Calculations on rock-salt indium nitride with GGA-PBEsol yield a volume of 12.5 Å3/atom. In the lab, InN (P63mc) shows a volume of 15.39 Å³/atom (diffraction).